Sc2RuGeSi (C2/m, No. 12) was studied in PBEsol, where its volume equals 17.1 Å³/atom.
Within HISS, CrCoPt2 (P4/mmm, No. 123) (remark: doubtful) is found to have a volume of 14.5 Å³/atom. In the lab, it shows a volume of 13.66 Å³/atom (diffraction).
LaRuIrB2 (I-4m2, No. 119) was studied in r²SCAN+SOC, where its volume equals 15.8 Å³/atom.
Within r2SCAN, CaRh3Ge2 (P6/mmm, No. 191) is found to have a volume of 17.0 Å³/atom.
Within r2SCAN, Mg3HfPd4 (P4/mmm, No. 123) is found to have a volume of 16.5 Å³/atom.
Pt4AuCu (P4/mmm) was studied in r2SCAN, where its volume equals 15.0 Å³/atom.
BaSrCa2Zr2Ti2O12 (R3m) was studied in SevenNet-l3i5 (machine-learned potential), where its volume equals 13.6 Å³/atom.
PdTl2Br6 (Fm-3m, No. 225) was studied in PET-MAD-S 1.6 (machine-learned potential), where its volume equals 30.2 Å³/atom.
Within PBEsol, BiGaO3 (R-3) (remark: doubtful: it relaxed to a cell whose proportions differ from the given one's by over 8%) is found to have a volume of 14.6 Å³/atom.
Zn2Mg2S3Se (Pmm2, No. 25) was studied in PET-OMat-S (machine-learned potential), where its volume equals 22.5 Å³/atom.
Within r²SCAN+rVV10, niobium pentoxide (Pmmn, No. 59) is found to have a volume of 13.9 Å³/atom. As measured, Nb2O5 (C2/c) has a volume of 11.91 Å³/atom (diffraction).
Within r²SCAN+D3(BJ), OsHCl6 (C2/m, No. 12) is found to have a volume of 22.9 Å³/atom.
Pt12AlGa3 (P-42m, No. 111) was studied in MACE-MPA-0 (machine-learned potential), where its volume equals 15.3 Å³/atom.
Zr4AgAu3Zn8 (Imm2, No. 44) was studied in HSE06, where its volume equals 17.2 Å³/atom.
Within PET-OMat-S (machine-learned potential), Zn5S2Te3 (I-4m2, No. 119) is found to have a volume of 25.5 Å³/atom.
CrPdAs (Pnma, No. 62) was studied in r2SCAN, where its volume equals 15.5 Å³/atom.